Sc6Cu7BiO14 [No. 148]
functional: r²SCAN
volume per atom: 13.3 Å^3/atom

InBiSr2O6 [No. 14]
functional: r²SCAN
volume per atom: 14.2 Å^3/atom

CaScSiO4(OH) [P212121], no spin
functional: r²SCAN
volume per atom: 10.7 Å^3/atom

orthorhombic Bi2Se3 [Pnma]
functional: vdW-DF-cx
volume per atom: 27.5 Å^3/atom
measured: volume 28.11 Å³/atom (diffraction)

ZrHf2Sc2N5 [No. 139]
functional: r²SCAN
volume per atom: 11.6 Å^3/atom

Al4In2Ru3Co3 [No. 123]
functional: r²SCAN
volume per atom: 13.6 Å^3/atom

HfScLaCaO6 [No. 7]
functional: r²SCAN
volume per atom: 13.1 Å^3/atom

SnZn2SiN4 [No. 31]
functional: r²SCAN
volume per atom: 11.7 Å^3/atom

LaCu3 [R-3m]
functional: r2SCAN+rVV10
volume per atom: 16.6 Å^3/atom

Ti16Ge5N12 [No. 160]
functional: r²SCAN
volume per atom: 11.3 Å^3/atom

Pt5YSb [No. 148]
functional: r²SCAN
volume per atom: 18.2 Å^3/atom

SrMg2N2 [C2/m]
functional: r²SCAN
volume per atom: 14.4 Å^3/atom

RbKLi2Mn4As4 [Cm]
functional: r²SCAN
volume per atom: 23.5 Å^3/atom

CoCuAl2 [Fm-3m]
functional: r²SCAN
volume per atom: 12.2 Å^3/atom

Ag3Cl2F2 [P-1]
functional: r²SCAN
volume per atom: 18.7 Å^3/atom

Ta6Hf2YN10 [No. 6]
functional: r²SCAN
volume per atom: 11.8 Å^3/atom

MgYSi2Te6 [No. 146]
functional: r2SCAN+rVV10
volume per atom: 30.9 Å^3/atom

Ga3Cu6Zr17Sc2Si25S4 [No. 38]
functional: r²SCAN
volume per atom: 16.7 Å^3/atom

KSc4ZrOsIr3Au2 [P4mm]
functional: GGA-PBEsol
volume per atom: 18.3 Å^3/atom

BiGa3CdNi4 [No. 129]
functional: GGA-PBEsol
volume per atom: 14.6 Å^3/atom

ZrMgGd2O6 [No. 146]
functional: HSE
volume per atom: 13.0 Å^3/atom

Fe2N [P-1]
functional: r²SCAN
volume per atom: 10.2 Å^3/atom
measured: Fe2N (P-31m): volume 9.75 Å³/atom (diffraction)

Pt3Ta [No. 11]
functional: r²SCAN
volume per atom: 15.6 Å^3/atom
measured: volume 15.35 Å³/atom (diffraction)

YMnFeO4 [P21/c]
functional: HSE
volume per atom: 12.8 Å^3/atom

AgReO4 [I41/a]
functional: r²SCAN
volume per atom: 13.9 Å^3/atom
measured: volume 14.18 Å³/atom (297 K, diffraction)

PtTa2C [No. 194]
functional: r²SCAN
volume per atom: 14.2 Å^3/atom

Cs11Sb3O13 [No. 1]
functional: r²SCAN
volume per atom: 28.4 Å^3/atom

Pt4P [R-3m]
functional: r²SCAN
volume per atom: 15.8 Å^3/atom

MnLuB2 [No. 62]
functional: r²SCAN
volume per atom: 11.6 Å^3/atom

Ta3CdHgTl3O14 [No. 15]
functional: GGA-PBEsol
volume per atom: 13.1 Å^3/atom

Nb2SnPbS4 [No. 164]
functional: r2SCAN+rVV10
volume per atom: 21.4 Å^3/atom

InHf4N [No. 10]
functional: r²SCAN
volume per atom: 18.7 Å^3/atom